Cu2CdSiTeS3 (Cm); DFT (r2SCAN); mass density: 4.83 g/cm³; formation energy with respect to competing phases: 58 meV atom⁻¹; energy of cohesion: 3.58 eV/atom
Ca7Ir16VO48 (P1); DFT (r2SCAN); maximum local moment m_max: 0.98 Bohr magnetons; net magnetization: 0.04 T; energy of the lowest non-ferromagnetic order relative to the ferromagnetic state: -42 meV per magnetic atom
Li5BiO5 (C2/m, #12); DFT (r2SCAN); mean atomic volume: 10.5 Å^3/atom [expt.: Li5BiO5 (Cm): volume = 10.52 Å³/atom (diffraction)]
Zr(SO4)2 (Pnma); G0W0 from r²SCAN, before the exciton; calculated G0W0 band gap without excitonic effects: 6.70 eV
(001) Ti4In2C surface (I41/amd, #141); the study of adsorption in HSE06+D4 (starting from r²SCAN's structures); HSE06-D4 Ead of H: -0.13 eV
Ca3Sb2O (Cmcm, #63); r²SCAN+rVV10; calculated bandgap energy: 0.00 eV
SrNi2Ir3 (P6/mmm, #191); DFT (r2SCAN); mass density: 13.36 g/cm³; formation energy with respect to competing phases: 33 meV atom⁻¹; energy of cohesion: 5.58 eV/atom; density of states at the Fermi level: 0.94 per eV per atom
LaPd4Au2 (I4/mmm); DFT (r2SCAN); mean atomic volume: 18.3 Å^3/atom
(112) MnCo2Ga4 surface (P4/mmm, #123); DFT (r2SCAN); r²SCAN adsorption energy E_ads of molecularly adsorbed NH3: -0.84 eV
ErPd3S4 (Pm-3n, #223); DFT (r2SCAN); bulk modulus: 118 GPa
LiMgBO3 (lithium magnesium borate) (P-6, #174); r²SCAN+U; net magnetization: 0.00 μB/atom
Cu3AsS4 (I-42m, #121); hybrid DFT (HSE06); net magnetization: 0.00 μB/atom
Ti3CuN (Cmcm, #63); DFT (r2SCAN); shear modulus μ: 95 GPa; Young modulus: 241 GPa
Zn5TeSe4 (I-4, #82); hybrid DFT (HSE06); calculated minimum direct band gap: 2.32 eV; calculated Eg (with SOC): 2.13 eV
V2PdC (P63/mmc, #194); DFT (r2SCAN); net magnetization: 0.00 μB/atom
Cd15Be8AuO24 (P1, #1); DFT (r2SCAN); net magnetization: 0.00 μB/atom
Ca2Pt2Pb (Fdd2, #43); DFT (r2SCAN); mean atomic volume: 23.4 Å^3/atom
InAlO3 (P63/mmc, #194); r²SCAN+rVV10; bulk modulus: 211 GPa
clinopyroxene CaZnGe2O6 (C2/c); DFT (r2SCAN); self-trapped hole level depth: 1.17 eV; STH binding energy: 0.465 eV
cubic scandium(III) oxide (Ia-3, #206), Ta substituting for Sc; the study of a defect in HSE06 (with r²SCAN's lattice and size correction); depth of the defect donor level from the conduction band edge (HSE06 hybrid functional): 0.89 eV; defect acceptor ionization energy EA − EV calculated with HSE06: 5.09 eV; min(ET − EV, EC − ET) for the deepest defect level in HSE06: 1.11 eV
La2O2Te (lanthanum oxytelluride) (I4/mmm, #139); HSE06+D3; calculated bandgap energy: 2.89 eV
SnSi2O6 (C2/c), interstitial S; r²SCAN, against HSE06's band edges; donor level below the CBM: 2.76 eV; acceptor ionization energy ΔEA from the valence band edge: 4.26 eV; depth of the deepest CTL from the closest band edge: 2.49 eV
BaCoO2 (Cmcm, #63); DFT (r2SCAN); shear modulus μ: 29 GPa; Young modulus: 79 GPa
Ca8In16O31Te (R3m), no spin; r²SCANh; heat of formation: -2.17 eV/atom